Calculated properties

Ba3TaTi2O9 in P4/mmm was studied in DFT (PBEsol), where its enthalpy of formation equals -3.22 eV/atom.

lead(II) titanate (PbTiO3) in Amm2 was studied in PET-OMat-S (machine-learned potential), where its mean atomic volume equals 13.0 Å³/atom. Measurements on PbTiO3 (P4mm) find a volume of 12.66 Å³/atom (90 K, diffraction).

Within WC, Co3Bi2Te2 in C2/m is found to have a mean density of states in a window of roughly ±0.4 eV centred on E_F of 0.924 states/eV per atom, a spin polarization ratio near the Fermi energy of -18.43 % and a max. atomic spin moment m_s of 0.553 μB.

Within HSE06@PBE, InGaN2 in Pmc2_1 (uniaxial strain ∥ [010]: -0.75%) is found to have a computed band-gap energy of 1.61 eV. When In0.5Ga0.5N (alloy, wurtzite, P63mc) is measured, the band gap is 1.75 eV (film, 295 K, optical absorption).

Within PBE+D3(BJ), cadmium dichloride (CdCl2) in R-3m (ε_biax = +3% in the (0001) plane, all other strains zero) (remark: doubtful) is found to have a harmonic mean of the directional hole effective masses of 1.593 m_0.

AgPdNi2Si4 in Pm was studied in SevenNet-0 (machine-learned potential) (remark: doubtful: it relaxed to a cell whose proportions differ from the given one's by over 8%), where its mean atomic volume equals 14.0 Å³/atom.

Within r²SCAN+rVV10, metatelluric acid (H2TeO4) in P2_12_12_1 is found to have an effective mass of electrons of 0.56 m_0.

HfZrSi2O8 in Pm was studied in DFT (PBE), where its enthalpy of formation equals -2.97 eV/atom.

W4SSe7 in P3m1 was studied in r2SCAN meta-GGA, where its harmonic mean of the directional hole effective masses equals 0.901 m_0.

Within DFT (PBE), B2 nickel monoaluminide in Pm-3m (constrained to the RuAl lattice) is found to have a total magnetic moment per atom of 0.00 μB per atom.

Within MACE-MPA-0 (machine-learned potential), PbBi5 in P-62m is found to have a mean atomic volume of 31.8 Å³/atom.

In2GaNAs2 in P3m1 (at 1.5 GPa) was studied in DFT (PBE), where its volume strain ε_V equals -2.556 %.